Calculated properties

Compound  Space group  expt.  Method  Volume [Å³/atom]
CrCl₂  #58  volume 23.00 Å³/atom (diffraction)  DFT (PBE)  25.6